Calculated properties

Task: estimate the r²SCAN+rVV10 result for Tl₂CdNpS₄ (space group P2/m, no. 10).
Answer: electron DOS effective mass 9.1 m_e, 300 K effective density of conduction-band states NC 6.8e+20 cm^-3, spacing of the two lowest conduction bands in the spin channel of the CBM 0.00 eV, hole mass 0.82 m_e, hole DOS effective mass 1.3 m_e and effective valence band density of states (300 K) 3.5e+19 cm^-3

Q: What does r²SCAN+rVV10 give for BaMg2As2 (space group Fddd)?
A: The energy above hull (E_hull) is 68 meV atom⁻¹, the atomisation energy per atom is 3.48 eV/atom and the crystal density is 4.11 g/cc.

Task: estimate the DFT-r2SCAN result for NbNiIn (space group F4̄3m, no. 216).
Answer: ⟨V_Bader⟩(Nb) 16.3 Å^3, ⟨V_Bader⟩(Ni) 16.4 Å^3 and ⟨V_Bader⟩(In) 20.2 Å^3

Task: estimate the DFT-r2SCAN result for PaMn₂Si₂C (space group P4/mmm, no. 123).
Answer: unscreened free-electron (Drude) plasma energy 2.61 eV, lowest bulk plasmon energy 18.09 eV, solar absorptance at zero transmittance 47 %, VLT (10 nm film) 30 % and interband ε2 averaged over 800–2500 nm 37

Task: estimate the r²SCAN shifted to the HSE06 gap with spin–orbit coupling result for LaBiTe (space group Pnma).
Answer: static index of refraction (electronic only) 4.24, electronic dielectric constant 17.9, refractive index at 589 nm 4.06, birefringence in the long-wavelength limit 0.963, birefringence at a wavelength of 589 nm 1.007 and absorption threshold for vertical transitions at α = 1 μm⁻¹ 0.69 eV

Q: What does DFT-r2SCAN give for La3In2Ga4 (space group C2/m)?
A: The 5d-projected local density of states at the Fermi level per eV per lanthanum atom is 0.79, the 4f-projected local density of states at the Fermi level per eV per lanthanum atom is 0.061, the 5s-projected local density of states at the Fermi level per eV per indium atom is 0.007, the 5p-projected local density of states at the Fermi level per eV per indium atom is 0.18, the 4s-projected local density of states at the Fermi level per eV per gallium atom is 0.010 and the 4p-projected local density of states at the Fermi level per eV per gallium atom is 0.20.

Q: What does DFT-r2SCAN give for Ra2SrRuO6 (space group Fm-3m)?
A: The C_abs/V of a small sphere in water (400–700 nm) is 13 μm²/μm³ and the C_abs/V of a small sphere in water (700–1350 nm) is 4.4 μm²/μm³.

Task: estimate the DFT-r2SCAN result for Zr₃In (space group Pm3̄n, no. 223).
Answer: volume per atom 22 Å³ per atom
In the lab, Zr3In (Pm-3m) shows a volume of 22.18 Å³/atom (diffraction).

Q: What does DFT-r2SCAN give for Mg₄Zn₃Sn (space group P4/mmm, no. 123)?
A: The ⟨V_Bader⟩(Mg) is 6.9 Å^3, the ⟨V_Bader⟩(Zn) is 28.5 Å^3 and the ⟨V_Bader⟩(Sn) is 38.1 Å^3.

Task: estimate the r²SCAN+rVV10 result for C10H18O4 (space group P-1).
Answer: energy offset between the first and second valence bands 0.73 eV

Q: What does DFT-r2SCAN give for Mg₃AgZn (space group Pmmn, no. 59)?
A: The formation energy from the elements is -0.1 eV/atom.

Task: estimate the DFT-r2SCAN result for Cu2InAl3 (space group P-4m2).
Answer: density of states at the Fermi energy 0.26 per eV per atom

Task: estimate the DFT-r2SCAN result for Ca₂Os₃B₅ (space group C2, no. 5).
Answer: interband contribution to ε2 at 0.5 eV 24, interband contribution to ε2 at 0.75 eV 17, interband contribution to ε2 at 1 eV 14, interband contribution to ε2 at 1.25 eV 12, interband contribution to ε2 at 1.5 eV 12 and interband contribution to ε2 at 2 eV 11

Q: What does r²SCAN+U give for BaCaVO(PO₄)₂ (space group P2₁/c, no. 14)?
A: The avg. spin mag. moment per V (own + induced) is 1 Bohr magnetons.

Q: What does DFT-r2SCAN give for SrY₂In₂ (space group P4/mbm, no. 127)?
A: The magnetization M is 0.1 Bohr magnetons per atom.

Q: What does r²SCAN+rVV10 give for UOSeI (space group R3m, no. 160)?
A: The size of the spin moment per uranium atom with spin-orbit interaction included is 0.90 Bohr magnetons and the total spin moment (SOC included) is 0.94 μB per formula unit.